| compound | symmetry | method | remark | result | observed |
|---|---|---|---|---|---|
| sinoite (disilicon dinitride oxide) | - | HSE06 hybrid DFT | - | lattice constant a 8.888 Å; lattice constant b 5.507 Å; lattice constant c 4.858 Å | a = 8.872, b = 5.492, c = 4.849 Å (diffraction, on the paper's own axes) |
| lanthanum calcium oxyborate | Cm, no. 8 | HSE06+D3 | - | lattice constant a 8.085 Å; lattice constant b 15.914 Å; lattice constant c 3.596 Å; cell angle β 101.39 degrees | a = 8.168, b = 16.081, c = 3.63 Å (X-ray diffraction, on the paper's own axes) |
| luberoite (Pt5Se4) | - | RPBE | - | lattice constant a 6.713 Å; lattice constant b 4.724 Å; lattice constant c 11.366 Å; cell angle β 101.62 degrees | a = 6.584, b = 4.602, c = 11.1 Å (single crystal, X-ray diffraction, on the paper's own axes) |
| Ag7AsS6 | P213 | SCAN | - | lattice constant a 10.477 Å | a = 10.475 Å (diffraction) |
| SbSBr | Pnma | revPBE | it relaxed far from the starting structure | lattice constant a 10.740 Å; lattice constant b 4.074 Å; lattice constant c 12.089 Å | a = 8.178, b = 3.934, c = 9.7 Å (diffraction, on the paper's own axes) |
| As2 Mn2 Sr1 | P-3m1, no. 164 | optB86b-vdW | - | lattice constant a 4.180 Å; lattice constant c 7.207 Å | a = 4.29, c = 7.24 Å (trigonal, corrugated honeycomb Mn layers, single crystal, 5 K, single-crystal neutron diffraction) |
| silver orthoperiodate | R-3c, no. 167 | MS2 | - | lattice constant a 5.852 Å; lattice constant c 32.754 Å | a = 5.937, c = 32.147 Å (diffraction) |
| B1 strontium telluride | - | rVV10 | - | lattice constant a 6.724 Å | a = 6.65 Å (rock salt) |
| Bi1 P2 S7 Tl2 | C2/c, no. 15 | DFT-LDA | - | lattice constant a 22.634 Å; lattice constant b 6.543 Å; lattice constant c 17.798 Å; cell angle β 120.45 degrees | - |
| tetragonal YLF | - | r2SCAN meta-GGA | - | lattice constant a 5.162 Å; lattice constant c 10.727 Å | a = 5.197, c = 10.735 Å |
| Br9 Rb3 Sb2 | P-3m1, no. 164 | revPBE | - | lattice constant a 8.314 Å; lattice constant c 10.187 Å | a = 7.939, c = 9.718 Å (diffraction) |
| MgCu2-type ZrZn2 | - | PBE+D3 | - | lattice constant a 7.291 Å | a = 7.396 Å (MgCu2 (C15) type, at 35 at.% Zr) |
| filled skutterudite PrRu4P12 | - | r2SCAN+D4 | - | lattice constant a 8.056 Å | a = 8.052 Å (filled skutterudite) |
| Br1 Cs1 I2 Pb1 | Pnma, no. 62 | HSE06 hybrid DFT | - | lattice constant a 8.998 Å; lattice constant b 11.699 Å; lattice constant c 8.784 Å | - |
| Bi2 Cl8 Hg3 S2 | C2/m, no. 12 | DFT (PBEsol) | - | lattice constant a 12.965 Å; lattice constant b 7.435 Å; lattice constant c 9.295 Å; cell angle β 117.78 degrees | a = 12.938, b = 7.383, c = 9.261 Å (on the paper's own axes) |
| hauerite (MnS2) | Pa-3 | DFT (PBE) | - | lattice constant a 5.987 Å | a = 6.108 Å (C2 (pyrite type), diffraction) |